{"compound": "GaZnLi2", "space_group": "F-43m", "method": "r2SCAN meta-GGA", "formation energy [eV/atom]": -0.33}
{"compound": "SnPd3O8", "space_group": "P2/m", "method": "r2SCAN meta-GGA", "formation energy [eV/atom]": -0.77}
{"compound": "beta-PtO2", "space_group": "Pnnm", "method": "r2SCAN+U", "formation energy [eV/atom]": -0.72, "experiment": "PtO2 (phase not stated): formation enthalpy = -133.98 kJ/mol (298 K)"}
{"compound": "HgAgPd2", "space_group": "I4/mmm", "method": "r2SCAN meta-GGA", "formation energy [eV/atom]": -0.19}
{"compound": "Th2CoB10", "space_group": "Pbam", "method": "r2SCAN meta-GGA", "formation energy [eV/atom]": -0.65}
{"compound": "LiCa3La3Mg6Au8Te6", "space_group": "P4/nmm", "method": "DFT (PBEsol)", "formation energy [eV/atom]": -1.02}
{"compound": "AsS2", "space_group": "P2_1", "method": "r2SCAN+rVV10", "formation energy [eV/atom]": -0.12}
{"compound": "Ir3ScSi7", "space_group": "R-3c", "method": "r2SCAN meta-GGA", "formation energy [eV/atom]": -0.71}
{"compound": "CdIn7Ga2ON9", "space_group": "Pmc21", "method": "r2SCAN meta-GGA", "formation energy [eV/atom]": -0.30}
{"compound": "Cr4Ta2Si5", "space_group": "Ibam", "method": "r2SCAN meta-GGA", "formation energy [eV/atom]": -0.38}
{"compound": "Nb3Bi2Te5", "space_group": "P1", "method": "r2SCAN+rVV10", "formation energy [eV/atom]": -0.26}
{"compound": "BiTe4", "space_group": "R-3m", "method": "rev-vdW-DF2", "formation energy [eV/atom]": -0.04}
{"compound": "molybdenite (MoS2)", "space_group": "P6_3/mmc", "method": "r2SCAN+rVV10", "formation energy [eV/atom]": -0.99, "experiment": "formation enthalpy = -65.8 kcal/mol, or -0.951 eV/atom (298 K)"}
{"compound": "Pt4Te3Se", "space_group": "R3m", "method": "r2SCAN+D4", "formation energy [eV/atom]": -0.35}
{"compound": "SiC", "space_group": "P-3m1", "method": "HSE06 hybrid DFT", "formation energy [eV/atom]": -0.18, "experiment": "SiC (F-43m): formation enthalpy = -73.1 kJ/mol (give or take 0.033, at 298 K)"}
{"compound": "HgTe3", "space_group": "C2", "method": "r2SCAN+rVV10", "formation energy [eV/atom]": -0.07}
{"compound": "PdNi2O4", "space_group": "Cmmm", "method": "r2SCAN+U", "formation energy [eV/atom]": -0.95}
{"compound": "TiGe2O6", "space_group": "P4_2/mnm", "method": "HSE06 hybrid DFT", "formation energy [eV/atom]": -2.16}
{"compound": "BaI2O6", "space_group": "Pbcn", "method": "r2SCAN+rVV10", "formation energy [eV/atom]": -1.18, "experiment": "BaI2O6 (C2/c): formation enthalpy = -1027 kJ/mol, or -1.183 eV/atom (298 K)"}
{"compound": "Ga2GeO5", "space_group": "C2/m", "method": "HSEsol", "formation energy [eV/atom]": -1.94}
{"compound": "C15 Os2Pr", "method": "r2SCAN meta-GGA", "formation energy [eV/atom]": -0.04}
{"compound": "AlSiS3", "space_group": "R-3", "method": "r2SCAN+rVV10", "formation energy [eV/atom]": -0.93}
{"compound": "FeMg3O4", "space_group": "Pm-3m", "method": "r2SCAN+U", "formation energy [eV/atom]": -2.63}
{"compound": "MnCr3B8", "space_group": "Pm", "method": "r2SCAN meta-GGA", "formation energy [eV/atom]": -0.31}